Calculated properties

According to DFT (r2SCAN), monoclinic Fe2PdSb6 (P2_1/c) has a crystallographic density D_x of 8.09 g/cm^3, an energy relative to competing phases of 54 meV/atom, an E_coh of 3.26 eV per atom and a DOS at E_F of 0.24 per eV per atom.

According to DFT (r2SCAN), In2Ga11N8 (R3m) (no spin) has a crystallographic density D_x of 6.24 g/cm^3, an E_coh of 3.98 eV per atom and a DOS at E_F of 0.07 per eV per atom.

According to r²SCAN+rVV10, monoclinic BiNb2O7 (Pc) has a crystallographic density D_x of 6.73 g/cm^3, an energy relative to competing phases of 52 meV/atom and an E_coh of 5.99 eV per atom.

At the DFT (r2SCAN) level, tetragonal K5AgS2 (I4/mcm) shows a crystallographic density D_x of 2.10 g/cm^3, an energy relative to competing phases of 121 meV/atom and an E_coh of 2.46 eV per atom.

According to r²SCAN+rVV10, VOSe (P21/m) has a crystallographic density D_x of 5.40 g/cm^3, an energy relative to competing phases of 245 meV/atom, an E_coh of 5.04 eV per atom and a DOS at E_F of 0.32 per eV per atom.

According to DFT (r2SCAN), tetragonal Ti5NiN (P4/mmm) has a crystallographic density D_x of 4.99 g/cm^3, an energy relative to competing phases of 193 meV/atom, an E_coh of 5.26 eV per atom and a DOS at E_F of 0.64 per eV per atom.

According to r²SCAN+rVV10, hexagonal RuNb2O7 (P6_3/mmc) has a crystallographic density D_x of 6.59 g/cm^3, an energy relative to competing phases of 223 meV/atom and an E_coh of 6.22 eV per atom.

According to r²SCAN+U, monoclinic LiCrB2O4F2 (C2/c) has a crystallographic density D_x of 3.53 g/cm^3.

At the DFT (r2SCAN) level, rhombohedral Sc3ZrN (R3m) shows a crystallographic density D_x of 4.19 g/cm^3, an energy relative to competing phases of 24 meV/atom, an E_coh of 5.37 eV per atom and a DOS at E_F of 0.61 per eV per atom.

According to DFT (r2SCAN), monoclinic Sr5CoP4 (P2_1) has a crystallographic density D_x of 3.58 g/cm^3, an energy relative to competing phases of 140 meV/atom and an E_coh of 3.74 eV per atom.

According to r²SCAN+rVV10, BiGaZrO5 (Pbam) has a crystallographic density D_x of 7.27 g/cm^3, an energy relative to competing phases of 126 meV/atom and an E_coh of 5.62 eV per atom.

According to DFT (r2SCAN), rhombohedral Ta5AuC4 (R-3m) has a crystallographic density D_x of 15.17 g/cm^3, an E_coh of 7.97 eV per atom and a DOS at E_F of 0.464 per eV per atom.

At the DFT (r2SCAN) level, trigonal Mg3Mn2Ge2Te7 (P3m1) shows a crystallographic density D_x of 4.61 g/cm^3, an energy relative to competing phases of 53 meV/atom and an E_coh of 3.11 eV per atom.

At the DFT (r2SCAN) level, Re3Ge (Pm-3n) shows a crystallographic density D_x of 17.88 g/cm^3, an E_coh of 6.11 eV per atom and a DOS at E_F of 0.955 per eV per atom.

According to DFT (r2SCAN), monoclinic SrCrCoPdP3 (P2_1/m) has a crystallographic density D_x of 5.71 g/cm^3, an energy relative to competing phases of 155 meV/atom, an E_coh of 4.11 eV per atom and a DOS at E_F of 0.41 per eV per atom.

At the DFT (r2SCAN) level, tetragonal Zn2HfGeO6 (P4_2/mcm) shows a crystallographic density D_x of 6.95 g/cm^3, an energy relative to competing phases of 286 meV/atom and an E_coh of 5.10 eV per atom.

At the DFT (r2SCAN) level, orthorhombic W2Mo2CH2 (Pbam) shows a crystallographic density D_x of 13.21 g/cm^3, an energy relative to competing phases of 98 meV/atom, an E_coh of 5.67 eV per atom and a DOS at E_F of 0.34 per eV per atom.

At the DFT (r2SCAN) level, kagome FeSn (P6/mmm) shows a crystallographic density D_x of 7.89 g/cm^3, an energy relative to competing phases of 69 meV/atom, an E_coh of 3.89 eV per atom and a DOS at E_F of 0.45 per eV per atom.

According to DFT (r2SCAN), LaY2GaO6 (P21) has a crystallographic density D_x of 6.16 g/cm^3, an energy relative to competing phases of 102 meV/atom and an E_coh of 6.53 eV per atom.

According to r²SCAN+U, orthorhombic KSrCl3 (Pnma) (no spin) has a crystallographic density D_x of 2.44 g/cm^3.

According to DFT (r2SCAN), Sc2WO5 (Pbca) has a crystallographic density D_x of 6.53 g/cm^3, an energy relative to competing phases of 75 meV/atom, an E_coh of 6.92 eV per atom and a DOS at E_F of 0.06 per eV per atom.

According to DFT (r2SCAN), Sc2O3 (P63cm) has a crystallographic density D_x of 3.82 g/cm^3 and an E_coh of 7.05 eV per atom. Experimentally, Sc2O3 (Ia-3) has a cohesive energy of 7.03 eV per atom (with the zero-point motion left in, extrapolated to 0 K, from enthalpies of formation and atomisation). Experimentally, Sc2O3 (cubic, Ia-3) has a density of 3.864 g/cm³ (298 K).

According to DFT (r2SCAN), tetragonal Ba3Sn3N4 (P4/nmm) has a crystallographic density D_x of 6.13 g/cm^3, an energy relative to competing phases of 315 meV/atom, an E_coh of 3.81 eV per atom and a DOS at E_F of 0.22 per eV per atom.

At the DFT (r2SCAN) level, orthorhombic VCu (Cmmm) shows a crystallographic density D_x of 7.70 g/cm^3, an energy relative to competing phases of 17 meV/atom, an E_coh of 4.27 eV per atom and a DOS at E_F of 0.61 per eV per atom.

According to DFT (r2SCAN), monoclinic La2ScNiPt2C4 (Pm) has a crystallographic density D_x of 8.56 g/cm^3, an energy relative to competing phases of 195 meV/atom, an E_coh of 6.31 eV per atom and a DOS at E_F of 0.46 per eV per atom.

According to r²SCAN+rVV10, trigonal ScIn5S4 (P3m1) has a crystallographic density D_x of 4.96 g/cm^3, an energy relative to competing phases of 113 meV/atom, an E_coh of 3.77 eV per atom and a DOS at E_F of 0.25 per eV per atom.

According to DFT (r2SCAN), orthorhombic Cs2ScInSn3 (Pnma) has a crystallographic density D_x of 3.31 g/cm^3, an energy relative to competing phases of 227 meV/atom and an E_coh of 2.72 eV per atom.

According to DFT (r2SCAN), monoclinic CaNiSnN2 (Pm) has a crystallographic density D_x of 6.44 g/cm^3, an energy relative to competing phases of 76 meV/atom, an E_coh of 4.36 eV per atom and a DOS at E_F of 0.24 per eV per atom.

At the r²SCAN+rVV10 level, rhombohedral indium monoselenide shows a crystallographic density D_x of 5.47 g/cm^3, an energy relative to competing phases of -42 meV/atom and an E_coh of 3.33 eV per atom. Experiment gives InSe (R3m) a density of 5.59 g/cm³ (rhombohedral).

According to DFT (r2SCAN), orthorhombic Mn13Pd7Zn (Imm2) has a crystallographic density D_x of 8.21 g/cm^3, an energy relative to competing phases of 25 meV/atom, an E_coh of 3.79 eV per atom and a DOS at E_F of 0.55 per eV per atom.

At the r²SCAN+rVV10 level, LuMgTiH7 (Pm) shows a crystallographic density D_x of 4.97 g/cm^3, an energy relative to competing phases of 60 meV/atom, an E_coh of 3.25 eV per atom and a DOS at E_F of 0.09 per eV per atom.

At the DFT (r2SCAN) level, tetragonal Ti5Co8Rh2In5 (I4/mmm) shows a crystallographic density D_x of 8.64 g/cm^3, an energy relative to competing phases of 4 meV/atom, an E_coh of 4.57 eV per atom and a DOS at E_F of 0.28 per eV per atom.